TiMnCo4Si2 (P4/nmm)
functional: DFT-PBEsol
DOS near E_F (about ±0.4 eV): 0.504 states/eV per atom
spin polarisation near the Fermi level: 18.61 %
max. atomic spin moment m_s: 3.029 μ_B

VMoNi8 (P4/m)
functional: hybrid DFT (HSE06)
E_f: 0.04 eV/atom

Co3AgCu4 (Cm)
functional: DFT (r2SCAN)
minimum first-shell distance around Co: 2.345 Å
d_max from Co to its first coordination shell: 2.795 Å

K2InBiCl6 (R3)
functional: DFT (r2SCAN)
E_f: -1.56 eV/atom

ScCd3AlO6 (R3m)
functional: MACE-MPA-0 (machine-learned potential)
compression modulus: 125 GPa

MgHg2Zn2Se5 (R3m)
functional: DFT (r2SCAN)
E_f: -0.70 eV/atom

Mn2NiSn (P4/mmm)
functional: hybrid DFT (HSE06)
lowest zone-centre optic mode frequency (negative when imaginary): 91.92 cm-1

TaAs2 (C2/m), under biaxial strain of -1% in the (001) plane
functional: MS-B86bl
V/N: 17.6 Å^3/atom

ScAg2SbS4 (P2/m)
functional: DFT-PBEsol
modulus of rigidity (Hill average): 21.32 GPa
Young's modulus (Voigt–Reuss–Hill average): 58.80 GPa
median photon energy hν for optical transitions: 2.707 eV
Poisson's ratio ν_H in the Hill approximation: 0.379
polycrystalline longitudinal sound velocity: 4.474 km/s
transverse wave speed c_T in a polycrystalline solid: 1.976 km/s

Mn2Cu3 (I4/mmm), cell parameters taken from Mn2Au3
functional: DFT-PBEsol
DOS near E_F (about ±0.2 eV): 0.552 states/eV per atom
spin polarisation near the Fermi level: -34.00 %
max. atomic spin moment m_s: 3.898 μ_B

NaHTe (P4/nmm)
functional: BEEF-vdW
remark: doubtful: it relaxed to a cell whose proportions differ from the given one's by over 8%
V/N: 30.5 Å^3/atom

ordered ReSi0.5Ge0.5 (P2_1)
functional: DFT-PBEsol
DOS near E_F (about ±0.2 eV): 0.685 states/eV per atom
modulus of rigidity (Hill average): 94.11 GPa
Young's modulus (Voigt–Reuss–Hill average): 250.9 GPa
Poisson's ratio ν_H in the Hill approximation: 0.333
polycrystalline longitudinal sound velocity: 5.179 km/s
transverse wave speed c_T in a polycrystalline solid: 2.591 km/s

LaCuGa3 (I4mm), +1% uniaxial strain along [110]
functional: DFT (r2SCAN)
length of lattice vector a: 4.305 Å
lattice constant c: 10.34 Å
D_calc: 7.134 g cm⁻³
mean distance to the closest neighbouring atom: 2.585 Å
minimum first-shell distance around Ga: 2.411 Å
d_max from Ga to its first coordination shell: 2.670 Å
lab value: unstrained LaCuGa3 (I4mm): a = 4.284, c = 10.448 Å (293 K, diffraction)

La3Cr2N6 (I4/mmm), spins ferromagnetic
functional: MS-PBEl
calculated VBM–CBM gap: 0.00 eV

Pd4NiCoSn2 (Pmmm)
functional: DFT-PBEsol
remark: without LO-TO splitting
highest optical phonon frequency at Γ: 230 cm-1

TaWCo3Cu (R3m)
functional: DFT (r2SCAN)
DOS near E_F (about ±0.2 eV): 0.918 states/eV per atom
spin polarisation near the Fermi level: -10.15 %
max. atomic spin moment m_s: 1.886 μ_B

double perovskite Ba2ScTaO6 (Fm-3m)
functional: MACE-MPA-0+D3(BJ) (machine-learned potential)
V/N: 14.1 Å^3/atom

NbCo3Si4 (R3)
functional: hybrid DFT (HSE06)
V/N: 12.1 Å^3/atom

SrY2S3 (Immm)
functional: rSCAN
remark: doubtful: it includes the strain energy of another functional's geometry
relative energy E_rel vs. the P-3m1 (form 1) polymorph: 32.38 meV/atom

Ru2Co3Ni (Pm), P = 4.5 GPa
functional: DFT-PBEsol
V/N: 11.2 Å^3/atom

Ba2AuS2Br (R-3m)
functional: SevenNet-0 (machine-learned potential)
single-crystal elastic constant C11: 35.28 GPa
single-crystal elastic constant C12: 28.32 GPa
single-crystal elastic constant C13: 20.73 GPa
single-crystal elastic constant C33: 26.02 GPa
single-crystal elastic constant C44: -0.86 GPa

Li2MgCuF6 (P4/mmm)
functional: r2SCAN+D3(BJ)
E_f: -2.74 eV/atom

Co4In3Ni3 (P3m1)
functional: DFT (r2SCAN)
E_f: 0.40 eV/atom

Sr4PdAg3 (R-3m)
functional: optB86b-vdW
calculated VBM–CBM gap: 0.00 eV

Sn4TiSSe9 (P3m1)
functional: r2SCAN+rVV10
remark: without LO-TO splitting
highest optical phonon frequency at Γ: 295 cm-1

Rb3K3Cd6AsP5 (P31m)
functional: DFT (LDA)
remark: doubtful: the gap is so narrow that the bands may be crossed or inverted
calculated VBM–CBM gap: 0.04 eV

Sc2O2Se (P-3m1)
functional: hybrid DFT (HSE06)
conduction-band effective mass: 0.70 mₑ

LaAg2Sn2 (I4/mmm)
functional: SG4
E_f: -0.52 eV/atom

Ni3Sb (I4/mmm)
functional: hybrid DFT (HSE06)
single-crystal elastic constant C13: 183.5 GPa
single-crystal elastic constant C33: 208.1 GPa
single-crystal elastic constant C44: 87.64 GPa
Poisson's ratio ν_H in the Hill approximation: 0.394
polycrystalline longitudinal sound velocity: 4.966 km/s
transverse wave speed c_T in a polycrystalline solid: 2.080 km/s

HgZnSSe (P6_3mc)
functional: Stillinger-Weber (force field)
modulus of rigidity (Hill average): 28.28 GPa
Young's modulus (Voigt–Reuss–Hill average): 74.86 GPa
single-crystal elastic constant C11: 109.7 GPa
single-crystal elastic constant C12: 52.48 GPa
single-crystal elastic constant C13: 48.59 GPa
single-crystal elastic constant C33: 117.2 GPa

EuNiGe3 (I4mm)
functional: rSCAN
calculated VBM–CBM gap: 0.00 eV
lab value: band gap 0 eV (metallic, no gap)

GeH3Cl (Cmc21)
functional: rVV10
conduction-band effective mass: 0.49 mₑ